compound & space group & case & method & atomic volume [A^3/atom] & measured \\
\hline
rhombohedral Sr$_{11}$Eu$_{3}$Sn$_{3}$P$_{12}$ & R3 & - & PBE+U & 28.0 & - \\
tetragonal Ru$_{2}$Si$_{3}$ & P$\bar{4}$c2 & +1.5% equibiaxial strain in (001) & PBEsol & 13.9 & unstrained Ru2Si3 (P-4c2): volume = 13.47 Å³/atom (diffraction) \\
orthorhombic TaAl$_{3}$ & Cmmm & - & PET-OMat-S (machine-learned potential) & 16.5 & TaAl3 (I4/mmm): volume = 15.75 Å³/atom (293 K, diffraction) \\
orthorhombic ZrAlB$_{4}$ & Pmmm & +2% equibiaxial strain in (001) & PBE & 9.8 & - \\
tetragonal MgAl$_{2}$HfO$_{6}$ & P4/mmm & - & PBEsol & 9.4 & - \\
hexagonal La$_{2}$SSe$_{2}$ & P$\bar{6}$m2 & - & PBE+D4 & 34.4 & - \\
orthorhombic TiSnO$_{4}$ & Cmmm & - & AM05 & 11.3 & - \\
α-NaS & - & - & PBE & 22.9 & NaS (R-3m): volume = 26.23 Å³/atom (diffraction) \\
tetragonal RbLaSn$_{2}$O$_{6}$ & P4/mmm & - & PBEsol & 13.6 & - \\
hexagonal GaAs & P6$_{3}$/mmc & - & PBE+D3 & 19.4 & GaAs (F-43m): volume = 22.59 Å³/atom (diffraction) \\
rock salt SrS & Fm$\bar{3}$m & ε_[001] = +1%, uniaxial & LAK & 28.2 & unstrained SrS (Fm-3m): volume = 27.26 Å³/atom (diffraction) \\
IrCo5 & Amm2 & -1% biaxial strain in the (100) plane & PBE & 11.4 & - \\
HfZrAs4 & Pmn21 & - & LDA & 18.1 & - \\
rhombohedral Sb$_{2}$Se$_{2}$Te & R3m & -2% equibiaxial strain in (0001) & PET-OMat-S+D3(BJ) (machine-learned potential) & 27.7 & unstrained Sb2Se2Te (R3m): volume = 28.79 Å³/atom (diffraction) \\
trigonal GeGa$_{4}$Te$_{7}$ & P$\bar{3}$m1 & - & PBE+D3(BJ) & 25.9 & - \\
tetragonal Ge$_{2}$SiN$_{4}$ & I$\bar{4}$2d & - & PBE & 11.1 & - \\